## intermetallic NiSc (Pm-3m, cubic)
OFR2 results
density of states within about 0.2 eV of the Fermi level: 0.638 states/eV per atom
mean Fermi velocity: 6.290 10⁵ m/s

## intermetallic Cu7Ag2 (P-31m, trigonal)
BEEF-vdW results
formation energy: 0.08 eV per atom

## Ti3VN4 (Cmmm), -2.25% biaxial strain in the (001) plane, other dimensions held
rMS-RPBEl results
density of states within about 0.2 eV of the Fermi level: 0.447 states/eV per atom
energy relative to the unstrained cell: 22.70 meV/atom
mean in-plane stress, positive in tension: -17.01 GPa

## strontium iron chromium oxide (SrFeCr2O8) (P-3m1, trigonal), +1% uniaxial strain along [11-20]
r2SCAN meta-GGA results
lattice constant a: 5.396 Å
lattice constant c: 6.740 Å
density: 3.640 g/cm³
mean distance to the nearest neighbour: 1.756 Å
shortest distance from O to its first shell of neighbours: 1.621 Å
longest distance from O to its first shell of neighbours: 1.666 Å

## calcium copper phosphide (CaCuP) (Amm2, orthorhombic)
HSE03 results
density of states within about 0.4 eV of the Fermi level: 0.161 states/eV per atom

## Fe6SiC2F6 (P-31m, trigonal)
PBEsol+DMFT results
largest lasting moment of a d shell in the paramagnet: 2.994 μB
largest instantaneous moment of a d shell: 3.202 μB

## C34H22S4 (C2/m, monoclinic), at 1.5 GPa
CHGNet 0.3.0+D3(BJ) (machine-learned potential) results
remark: doubtful: it relaxed to a cell whose proportions differ from the given one's by over 8%
volume: 9.3 Å³ per atom
measured: C34H22S4 (C2/m) at ambient pressure: volume = 11.16 Å³/atom (150 K, diffraction)

## tantalum tin platinum selenide (TaSn2Pt2Se10) (C2/m, monoclinic)
r2SCAN+D3(BJ) results
density of states within about 0.4 eV of the Fermi level: 0.290 states/eV per atom

## V4Fe2NiPtSn4 (I-4), on the lattice of Nb4Fe2NiPtSn4
DFT (PBEsol) results
bulk modulus: 110 GPa

## GeTiO3 (P4mm, tetragonal), at 8 GPa
r2SCAN meta-GGA results
volume: 11.5 Å³ per atom

## Kr (P6_3/mmc, hexagonal)
LDA (VWN) results
remark: doubtful
hole mass (harmonic mean over directions): 2.990 m_e

## neodymium gallium oxide (NdGaO3) (Pnma, orthorhombic), +1% biaxial strain in the (001) plane
MACE-MPA-0 (machine-learned potential) results
volume: 12.1 Å³ per atom
measured: unstrained NdGaO3 (Pnma): volume = 11.44 Å³/atom (diffraction)